Simulation summary

* indium monosulfide (InS) (Pnnm, orthorhombic), (100) plane strained biaxially by -3.6%: r²SCAN volume per atom 24.8 Å³ per atom; vs lab value: unstrained InS (Pnnm): volume 23.29 Å³/atom (diffraction)
* In2Ga3P4Sb (R3m), -1.6% biaxial strain in the (0001) plane: r²SCAN energy difference ΔE with respect to the unstrained lattice 6.063 meV atom⁻¹, mean in-plane normal stress in the tension-positive convention -2.582 GPa
* Hf₂Zr₈CuAu (I4/mmm, tetragonal): PBEsol density of states N(E) averaged over approximately EF ± 0.4 eV 1.084 states/eV per atom, highest Γ-point phonon frequency of the simulation cell 207.9 1/cm, formation energy referenced to the P4/mmm phases of HfZr₄Cu and HfZr₄Au 5.058 meV atom⁻¹
* LiCuSc2S4 (I-42m), on the lattice of LiCuSc2Se4: optB88-vdW (remark: without LO-TO splitting) highest optical phonon frequency at Γ 298 1/cm
* LuMo₅ (P4/mmm, tetragonal), ε = +1% along [100], all other strain components zero: r²SCAN minimum optical phonon frequency ω_min at the Γ point (imaginary modes negative) 62.86 1/cm
* Pb₂Hg₄Se₃S₃ (P1, triclinic): LDA E_f -0.25 eV per atom
* ScPdSn (F4̄3m, cubic): rev-vdW-DF2 minimum optical phonon frequency ω_min at the Γ point (imaginary modes negative) 149.4 1/cm
* CaPd₃B (P4mm, tetragonal): PBEsol density of states N(E) averaged over approximately EF ± 0.2 eV 0.377 states/eV per atom, Hill-averaged shear modulus GH 26.85 GPa, Young's modulus E in the Hill approximation 75.75 GPa, elastic stiffness coefficient c11 202.5 GPa, elastic stiffness coefficient c12 102.8 GPa, elastic stiffness coefficient c13 115.7 GPa
* titanium monosulfide (TiS) (P6̄m2, hexagonal): AM05 density of states N(E) averaged over approximately EF ± 0.4 eV 0.339 states/eV per atom
* beryllium oxide (BeO) (P4₂/mnm, tetragonal), ε = +2% along [110], all other strain components zero: WC calculated band-gap energy 7.05 eV; vs lab value: unstrained BeO (P63mc): band gap 10.4 eV
* Sc₂Sb (P4/nmm, tetragonal): BEEF-vdW density of states N(E) averaged over approximately EF ± 0.2 eV 0.926 states/eV per atom
* Ba₂MnTeO₆ (Fm3̄m, cubic), (001) plane strained biaxially by -1.5%: PBE0 (remark: not the ground state) minimum optical phonon frequency ω_min at the Γ point (imaginary modes negative) 85.10 1/cm